First-principles data

- L12 Pd3Au(111) slab, 4.5-Å-thick slab: PBE theoretical electronic band gap 0.00 eV
- CdZn2Mg3S3Se3 [Cm]: PBE0@PBE theoretical electronic band gap 3.31 eV
- rhombohedral LaAlO3 [R-3c]: PBE theoretical electronic band gap 4.04 eV; vs measured: band gap = 5.6 eV (perovskite)
- Ga2InAs3(11-20) slab [P3m1], 8.4-Å-thick slab: WC theoretical electronic band gap 1.06 eV
- ordered Mg0.5Cd0.5S [R-3m]: HSE06@PBE theoretical electronic band gap 2.38 eV
- BaSrHf2O6 [Fm-3m]: B3LYP theoretical electronic band gap 5.60 eV
- ZnMg3Cd4Te8 [I-4m2]: PBE+rVV10L theoretical electronic band gap 1.25 eV
- Pt2HfCa(010) slab [Amm2], 10.1-Å-thick slab: LDA theoretical electronic band gap 0.00 eV
- K5NaSb2 [P3m1]: PBEsol theoretical electronic band gap 0.37 eV
- PbFCl-type barium hydride chloride(100) slab, 4.4-Å-thick slab: PBE theoretical electronic band gap 3.97 eV
- bcc tantalum(110) slab, 21.1-Å-thick slab: MS2 theoretical electronic band gap 0.00 eV; vs measured: bulk Ta (Im-3m): band gap = 0 eV (a metal, no gap)
- Ga2AlBNP3 [Pm]: r2SCAN+D3(BJ) (remark: doubtful: so small a gap may close between the k-points) theoretical electronic band gap 0.07 eV
- ordered ZnTe0.75Se0.25 [P-43m]: PBEsol theoretical electronic band gap 1.02 eV
- cubic sodium thioantimonate: LAK theoretical electronic band gap 2.72 eV
- monoclinic CoGe [C2/m], (100) surface, 5.7 Å film: r2SCAN theoretical electronic band gap 0.00 eV; vs measured: bulk CoGe (P213): band gap = 0 eV (metallic, no gap)
- ordered HgTe0.25Se0.75 [P-43m]: r2SCANh theoretical electronic band gap 0.30 eV